First-principles data

Q: What does vdW-DF-cx give for Sn2Pb3Si3 [Cmm2] (+0.5% biaxial strain in the (001) plane)?
A: The density of states within about 0.2 eV of the Fermi level is 0.168 states/eV per atom, the energy relative to the unstrained cell is 0.236 meV/atom and the mean in-plane stress, positive in tension is 0.263 GPa.

Task: estimate the optB88-vdW result for Ga2BSb3 [Imm2] (remark: without LO-TO splitting).
Answer: highest zone-center phonon frequency 494 cm⁻¹

Q: What does HSE06 give for Ir₃Mn [#10]?
A: The calculated band gap is 0.0 eV.

Task: estimate the MN15-L result for epsilon-titanium monoxide (+4.5% (0001) biaxial strain, out-of-plane dimension fixed).
Answer: density of states within about 0.2 eV of the Fermi level 0.118 states/eV per atom

Q: What does PBEsol give for AgInMg₂S₄ [#121]?
A: The calculated band gap is 1.6 eV.

Q: What does GAM give for C₄Si₃Ti [#156] (+2.4% uniaxial deformation along [11̄00])?
A: The energy relative to the unstrained cell is 7.253 meV/atom and the uniaxial stress, positive in tension is 9.089 GPa.

Task: estimate the HLE17 result for CsLiTe₂Zn [#119].
Answer: calculated band gap 2.2 eV

Task: estimate the MACE-MPA-0 (machine-learned potential) result for LuO₆ScY₂ [#156].
Answer: elastic constant C11 246.8 GPa, elastic constant C12 145.3 GPa, elastic constant C13 101.0 GPa, elastic constant C33 184.0 GPa and elastic constant C44 79.17 GPa

Task: estimate the HISS result for Cu₄RhSc [#216] (in the TiRhCu₄ lattice).
Answer: density of states within about 0.2 eV of the Fermi level 0.461 states/eV per atom

Q: What does r2SCAN give for half-Heusler GaPtTa?
A: The calculated band gap is 1.3 eV.

As measured, InP (F-43m) has a density of 4.79 g/cm³ (300 K).
Q: What does r2SCAN give for B1 indium(III) phosphide?
A: The density is 5.838 g/cm³, the mean distance to the nearest neighbour is 2.747 Å, the lattice constant a is 5.495 Å and the mean distance from the In site to its 6 nearest neighbours is 2.747 Å.

Q: What does r2SCAN give for Cu₂In [#15] (+2.4% (010) biaxial strain, out-of-plane dimension fixed)?
A: The density of states within about 0.2 eV of the Fermi level is 0.277 states/eV per atom, the energy relative to the unstrained cell is 12.59 meV/atom and the mean in-plane stress, positive in tension is 5.200 GPa.

Q: What does rev-vdW-DF2 give for CdCl₆Sr₂ [#162] (at 1.5 gigapascals)?
A: The lowest optical phonon at the zone centre (negative if imaginary) is -55.05 cm⁻¹.

As measured, BAs (F-43m) has a volume of 13.63 Å³/atom (diffraction).
Q: What does LDA give for c-boron arsenide?
A: The volume is 13 Å³ per atom.

Task: estimate the PBEsol result for MgSeO₄ (magnesium selenate) [#82].
Answer: bulk modulus 12 GPa

Task: estimate the HSE06 result for NbTi₂ [#227].
Answer: density of states within about 0.2 eV of the Fermi level 0.720 states/eV per atom, spin polarisation near the Fermi level -59.61 % and largest spin moment on one atom 0.986 μB

Task: estimate the r2SCAN result for h-magnesia (at 2 gigapascals).
Answer: change in volume -1.374 %

Q: What does r2SCAN give for ordered ZrSe₀.₅S₀.₅ [#74]?
A: The density of states within about 0.4 eV of the Fermi level is 0.587 states/eV per atom and the highest zone-centre vibration of the computed cell is 289.0 cm⁻¹.

Q: What does PBEsol give for AsGa₃NP [#156]?
A: The bulk modulus is 91 GPa.

Task: estimate the HSE06 result for Ag₁₀InSn [#12] (biaxially strained by +1.5% in the (001) plane) (remark: doubtful).
Answer: density of states within about 0.4 eV of the Fermi level 0.227 states/eV per atom and energy relative to the unstrained cell 1.393 meV/atom

Task: estimate the DD-RSH-CAM result for AuCd2AlS4 [I-42m].
Answer: calculated smallest direct gap 2.281 eV

Q: What does r2SCAN give for CdPb₂SSe₂ [#44]?
A: The density is 7.537 g/cm³, the mean distance to the nearest neighbour is 2.884 Å, the lattice constant a is 4.169 Å, the lattice constant b is 6.017 Å, the lattice constant c is 12.59 Å and the mean distance from the Cd site to its 6 nearest neighbours is 2.872 Å.

Q: What does PET-MAD-S 1.6 (machine-learned potential) give for AlBiF₆ [#148] (at 16 gigapascals)?
A: The lowest optical phonon at the zone centre (negative if imaginary) is 66.97 cm⁻¹.

Q: What does vdW-DF-cx give for FGaS [#160] (at 6 gigapascals)?
A: The volume is 17 Å³ per atom.

Task: estimate the r2SCAN result for BaCaO₆Ti₂ [#38] (remark: doubtful).
Answer: mean electron effective mass 0.79 electron masses

Q: What does LDA give for AlOSr₃ [#221]?
A: The density of states within about 0.4 eV of the Fermi level is 0.713 states/eV per atom.

Q: What does EAM (force field) give for TiAl₃ (titanium trialuminide) [#221] (at 12 gigapascals)?
A: The lowest optical phonon at the zone centre (negative if imaginary) is 202.5 cm⁻¹.

Task: estimate the r2SCAN+D3(BJ)-ATM result for La2InS4Cl [C2/m].
Answer: mean electronic relative permittivity 6.825 and long-wavelength refractive index (mean over directions) 2.613

Task: estimate the r2SCAN+rVV10 result for O₅SiW [#38].
Answer: calculated band gap 0.0 eV

Q: What does LDA give for Cd₃S₆Se₂Zn₅ [#156]?
A: The calculated smallest direct gap is 0.545 eV.

Task: estimate the PBEsol result for Mo₈Pd [#139].
Answer: lowest optical phonon at the zone centre (negative if imaginary) 80.42 cm⁻¹

Q: What does PBEsol give for Al2STe2 [I41md] (remark: doubtful)?
A: The mean electron effective mass is 0.43 electron masses.